How well do first-principles methods describe BaGd2NiO5 (Immm)?

### Highest zone-center phonon (calculated without LO-TO splitting)
| source | value | notes |
|---|---|---|
| measured | 739 cm⁻¹ | single crystal, 300 K, infrared reflectivity |
| r2SCAN+U | 738 cm⁻¹ | calculated |

### Volume
| source | value | notes |
|---|---|---|
| measured | 14.07 Å³/atom | diffraction |
| PBEsol | 13.6 Å³/atom | calculated |
| r²SCAN | 14.05 Å³/atom | calculated |
| PET-OMat-S (machine-learned potential) | 14.44 Å³/atom | calculated |
| rigid-ion Morse (force field) | 14.42 Å³/atom | calculated |
| HSE06 | 14.04 Å³/atom | calculated |
| r2SCAN+U+rVV10 | 13.95 Å³/atom | calculated |
| r2SCAN+U | 14.1 Å³/atom | calculated |